DFT results

formula, space group, theory, remark, result, expt.
AuCa2As, R-3m, r²SCAN+rVV10, -, magnetic moment 0.00 μ_B/atom, -
ZnLiF3, Pnma, GGA-PBEsol, -, E_f -2.53 eV atom⁻¹, -
VNaF4, I4_1md, r²SCAN+rVV10, -, ρ 3.36 g/cc; decomposition energy (negative if stable) 42 meV atom⁻¹; cohesive energy Ec 4.81 eV atom⁻¹, -
PdTeI, P4_2/mmc, r²SCAN+rVV10, -, magnetic moment 0.00 μ_B/atom, -
La2NBr2, R-3m, r²SCAN+rVV10, -, E_f -1.93 eV atom⁻¹, -
Ni2Fe2KAs4, Pmma, r²SCAN, -, ρ 4.57 g/cc; cohesive energy Ec 3.68 eV atom⁻¹; density of states at the Fermi energy 0.33 per eV per atom, -
Na3As, Fm-3m, r²SCAN, -, bulk modulus K 27 GPa, "Na3As (α, P63/mmc): bulk modulus = 24.5 GPa"
LaPbO2Cl, P4/nmm, r²SCANh, -, volume 20.2 Å3/atom, -
GaBS3, Cc, r²SCANh, -, computed minimum direct band gap 3.33 eV; ρ 3.35 g/cc, -
CdTl2GeSe4, I-42m, HSEsol, -, computed electronic band gap 0.99 eV, "band gap = 1.52 eV (polycrystal, 300 K, optical absorption)"
LiPrNiSn, F-43m, HSE06, 4f levels left out, computed minimum direct band gap 1.10 eV, -
SrMgSe2, R-3m, HSE06, -, computed electronic band gap 3.20 eV, -
stannite Cu2MnSnSe4, I-42m, r²SCAN, -, E_f -0.49 eV atom⁻¹, -
Fe2O3, I41/amd, r²SCAN+U, -, ρ 4.71 g/cc; decomposition energy (negative if stable) 98 meV atom⁻¹, "Fe2O3 (hematite, R-3c): density = 5.25 g/cm³"
Sr2BN2Cl, Pnma, r²SCAN+rVV10, -, magnetic moment 0.00 μ_B/atom, -
CuRhSi, Pnma, r²SCAN, -, volume 12.4 Å3/atom, -